Simulation summary

We ran PET-OMAD-S (machine-learned potential) on HfAgSi2 [P4/nmm] and found that its B0 is 131 GPa.

When SnGeO4 [P-421m] is calculated with DFT (r2SCAN), the B0 is 226 GPa.

We ran GFN1-xTB (tight binding) on Ga₄PAs₂Sb [Pm, No. 6] and found that its B0 is 59 GPa.

We ran rVV10 on NbWMo₂S₈ [P6̄m2, No. 187] and found that its B0 is 57 GPa.

We ran MACE-MPA-0 (machine-learned potential) on Ag3Ni3Sn2 [P-6m2] and found that its B0 is 100 GPa.

We ran GFN1-xTB (tight binding) on GaAlP2 [P3m1] and found that its B0 is 68 GPa.

We ran DFT-LDA on wurtzite zinc selenide [P6₃mc, No. 186] and found that its B0 is 71 GPa. In the lab, ZnSe (zincblende, F-43m) shows a bulk modulus of 62.4 GPa.

We ran DFT (PBE) on Ga₄P₂AsSb [Amm2, No. 38] and found that its B0 is 62 GPa.

When monoclinic hafnium oxide [P2₁/c, No. 14] is calculated with DFT (PBE), the B0 is 198 GPa. In the lab, it shows a bulk modulus of 195 GPa (X-ray diffraction under pressure).

We ran RPBE+D3 on GaSb (gallium antimonide) [F4̄3m, No. 216] (on the lattice of InSb) and found that its B0 is 16 GPa. Experiment gives unstrained GaSb (phase not stated) a bulk modulus of 56.4 GPa (298 K, cubic, from single-crystal elastic constants).

When In₂SbI [P6₃mc, No. 186] is calculated with PET-OMat-S+D3(BJ) (machine-learned potential), the B0 is 17 GPa.

We ran PET-MAD-S 1.6 (machine-learned potential) on TiMoCN [R3m, No. 160] and found that its B0 is 277 GPa.